Calculated properties

Formula, Space group, Functional, Bulk modulus [GPa], experiment
cubic TaMo3, Fm-3m, EAM (force field), 257, -
orthorhombic Ca2SnGe, Amm2, PET-OMat-S (machine-learned potential), 40, -
PtNiCu2, Pmm2, MACE-MPA-0 (machine-learned potential), 168, -
monoclinic Al6P4SbAs, Cm, PET-MAD-S 1.6 (machine-learned potential), 70, -
trigonal Si3Sn2C, P321, SevenNet-l3i5 (machine-learned potential), 64, -
orthorhombic Co5NiP3, Amm2, PET-OMat-S (machine-learned potential), 208, -
Ga3B2As4Sb, R3m, PBE, 70, -
elemental barium-I, -, PET-OMAD-S (machine-learned potential), 7, bulk modulus 10.5 GPa (isothermal)
Zn3NiTiSiO8, R3m, CHGNet 0.3.0 (machine-learned potential), 163, -
Hf5Zr3C2N6, Pm, PET-OMAD-S (machine-learned potential), 246, -
rhombohedral K4SeTe, R-3m, PBEsol, 16, -
Ir2Se3, Pbcn, PBEsol, 167, -
orthorhombic VMoCo2Si2, Pmn21, PET-OMat-S (machine-learned potential), 219, -
PdPt3GeSi3, Pm, PET-MAD-S 1.6 (machine-learned potential), 157, -
zinc-blende AlP, F-43m, PBEsol, 87, bulk modulus 95 GPa
hexagonal TiNb3C2N2, P-6m2, PET-OMat-S (machine-learned potential), 271, -
CsScMoWO8, P3m1, PBE, 23, -
monoclinic Hf2ZrS3Se3, Cm, PET-OMAD-S+D3(BJ) (machine-learned potential), 44, -
Ti3Ta2Nb3C4, P3m1, PET-OMAD-S (machine-learned potential), 177, -
trigonal Cu3In2GaS3Se3, P31m, PET-MAD-S 1.6 (machine-learned potential), 64, -
cubic La3Sc, Pm-3m, MACE-MPA-0 (machine-learned potential), 32, -
β-tritin tetranitride, P63/m, PET-MAD-S 1.6+D3(BJ) (machine-learned potential), 118, "Sn3N4 (Fd-3m): bulk modulus 158 GPa (powder, high-pressure X-ray diffraction in argon)"
monoclinic Co8AsP3, Pm, PET-OMat-S (machine-learned potential), 190, -
Sn2S3Se, R-3m, PBE, 35, -